First-principles data

crystal	space group	system	functional	remark	result	expt.
trigonal Cd₂SrAs₂	P-3m1	-	HSE06	-	computed bandgap 1.01 eV	-
monoclinic W₄SeS₇	Cm	-	r²SCAN+D3(BJ)	-	cell volume per atom 18.3 Å^3/atom	-
monoclinic HfZrO₄ (HZO)	C2	-	PBE	doubtful: it includes the strain energy of another functional's geometry	energy relative to the ordered P-4m2 structure -0.999 meV per atom	-
hexagonal AuSrAs	P6₃/mmc	+1.5% equibiaxial strain in (10-10)	HSE06+D4	doubtful: the step to a band edge, which was taken from another method's bands, may not hold here	computed bandgap 0.00 eV	-
tetragonal InSc₂N₃	P4/mmm	-	PBEsol	-	cell volume per atom 11.7 Å^3/atom	-
rhombohedral PtNi	R-3m	-	AM05	-	D(E) averaged from about 0.2 eV below to about 0.2 eV above EF 1.500 states/eV per atom; mean Fermi velocity ⟨vF⟩ 3.332 10⁵ m/s; spin polarization near EF -65.76 %; largest single-site spin moment (m_max) 0.808 Bohr magnetons	Ni0.5Pt0.5 (alloy, Fm-3m): ordered moment = 0.28 μB (for Ni, magnetic diffuse neutron scattering)
cubic FeCo₃	Pm-3m	-	r²SCAN	-	magnetization M 2.03 Bohr magnetons per atom	-
monoclinic AlGa₄InN₆	Cm	+2% [100] uniaxial strain, lateral dimensions fixed	HSE06@PBE	-	computed bandgap 2.74 eV	-
cubic perovskite LaScO₃	-	keeping the ScInO₃ lattice	SevenNet-0 (machine-learned potential)	-	speed of sound (longitudinal, polycrystalline) 6.957 km s⁻¹; aggregate shear-wave velocity VS 3.878 km s⁻¹; elastic Debye temperature θD 538.9 K	-
cubic InPdLi₂	F-43m	-	rSCAN	-	D(E) averaged from about 0.2 eV below to about 0.2 eV above EF 0.349 states/eV per atom; mean Fermi velocity ⟨vF⟩ 9.402 10⁵ m/s	-
chalcopyrite magnesium silicon arsenide	-	-	PBEsol	doubtful	low-frequency dielectric constant 12.6	-
trigonal MoNbN₂	P-3m1	+2% equibiaxial strain in (10-10)	PBEsol	-	cell volume per atom 10.4 Å^3/atom	-
hexagonal AgAu₂Sb	P-6m2	-	PBE	-	D(E) averaged from about 0.2 eV below to about 0.2 eV above EF 0.325 states/eV per atom; mean Fermi velocity ⟨vF⟩ 10.72 10⁵ m/s	-
rhombohedral GaP (gallium(III) phosphide)	R-3m	+1% equibiaxial strain in (11-20)	PBEsol	without LO-TO splitting	maximum zone-center phonon frequency (no LO-TO splitting) 448 cm^-1	unstrained GaP (zinc blende, F-43m): highest zone-centre phonon = 367 cm⁻¹ (Raman spectroscopy)
Zn2SSe	P3m1	at 3 GPa	r²SCAN+D3(BJ)	-	cell volume per atom 20.0 Å^3/atom	-
TaVN2	Imm2	-1.5% uniaxial strain along [010]	PBE	-	E_strained − E_unstrained 5.706 meV per atom; uniaxial normal stress (compression negative) -12.17 GPa	-
tetragonal germania	-	-	HSE06	-	computed bandgap 3.03 eV	band gap = 4.6 eV (rutile)
VNbO4	I41md	-	PBE	-	D(E) averaged from about 0.4 eV below to about 0.4 eV above EF 0.395 states/eV per atom; spin polarization near EF 89.42 %; largest single-site spin moment (m_max) 1.685 Bohr magnetons	-
monoclinic NbW₂CN₂	Pm	keeping the Ta₂NbCN₂ lattice	r²SCAN	-	mean nearest-neighbour distance 2.068 angstrom; average first-shell bond length around the W site 2.120 angstrom	-
FeCoNi	Imm2	+1% uniaxial strain along [010], other dimensions held	EAM (force field)	-	E_strained − E_unstrained 0.682 meV per atom; uniaxial normal stress (compression negative) 1.923 GPa	-
layered hexagonal AlN	P63/mmc	-	PBEsol	-	length of lattice vector a 3.302 angstrom; lattice parameter c 4.140 angstrom; density 3.483 g cm⁻³; mean nearest-neighbour distance 1.906 angstrom	AlN (P63mc): density = 3.23 g/cm³ (298 K)
cubic Ni₅Ti	F-43m	keeping the ZrNi₅ lattice	PBEsol	-	D(E) averaged from about 0.2 eV below to about 0.2 eV above EF 1.185 states/eV per atom	-
RuFe3C4	R3	-	PBEsol	doubtful: the gap is so narrow that the bands may be inverted	electron effective mass 1.23 m_0	-
tetragonal AlGa₇Sb₈	P-4m2	-	PET-OMat-S (machine-learned potential)	-	enthalpy of formation -0.14 eV per atom	-
cubic STO	-	at 3 GPa	PBE	-	bulk modulus K 183 GPa	SrTiO3 (Pm-3m) at ambient pressure: bulk modulus = 176 GPa
AgCrSe2	R3m	-	PBE+U	-	magnetization M 0.75 Bohr magnetons per atom	saturation moment per atom = 0.7 μB (hexagonal delafossite-type, polar R3m, single crystal, in a saturating field, pulsed-field magnetization)
SnSi4C5	R3m	-	PBE	-	length of lattice vector a 3.194 angstrom; lattice parameter c 39.42 angstrom; density 4.164 g cm⁻³; mean nearest-neighbour distance 1.910 angstrom	-
triclinic Mn₃K₂Cs₂O₅	P-1	-	r²SCAN	-	computed E_CBM − E_VBM over the mesh k-points only (may exceed the true Eg, taken as 0 if below 0.1 eV) 1.34 eV	-
rhombohedral BiRu₂LaO₆	R32	-	CHGNet 0.3.0 (machine-learned potential)	-	lowest zone-center optical phonon frequency (negative if imaginary) -396.0 cm^-1	-
CdCl2-type nickel(II) chloride	-	+2% equibiaxial strain in (0001)	LDA	-	largest single-site spin moment (m_max) 1.396 Bohr magnetons; E_strained − E_unstrained 5.802 meV per atom; direction-averaged in-plane stress σip (positive for tension) 2.665 GPa	unstrained NiCl2 (R-3m): ordered moment = 2.11 μB (for Ni)
PbSb2O6	P-31m	+0.8% biaxial strain in the (10-10) plane	HSE06@PBE	-	computed minimum vertical band gap 3.675 eV	-
beta1-divanadium hydride	-	+3% equibiaxial strain in (001)	PBE	-	longest H–X distance (X = first-shell neighbor) 1.799 angstrom; out-of-plane strain ε⊥ for the (001) orientation -2.661 %	-